Computed values

MgSn2O5 [Cmcm] | PBEsol | E_form: -2.0 eV/atom
In2GaSe3 [P-3m1] | PBEsol | volume: 23 Å3/atom
ordered Ge₀.₅Si₂.₅N₄ [I4̄, no. 82], -1.5% biaxial strain in the (001) plane | GFN1-xTB (tight binding) | calculated band gap: 4.8 eV
Fe₃YBa₂O₇ [C2/m, no. 12] | PBE+U | maximum local spin moment: 4.160 μ_B
Sb [Fm-3m] | PBE | volume: 27 Å3/atom [observed: volume 24.49 Å³/atom (diffraction)]
ordered Ge₀.₅Si₀.₅S₂ [P4̄m2, no. 115] | HSEsol | calculated minimum vertical band gap: 2.704 eV
In₂AlSc₃N₆ [P31m, no. 157] | PBEsol | direction-averaged hole mass m_h (harmonic mean): 1.380 mₑ
Ag₃Fe [Pm3̄m, no. 221] | PET-OMat-S (machine-learned potential) (remark: not the ground state) | lowest zone-center optical phonon frequency (negative if imaginary): 99.35 cm⁻¹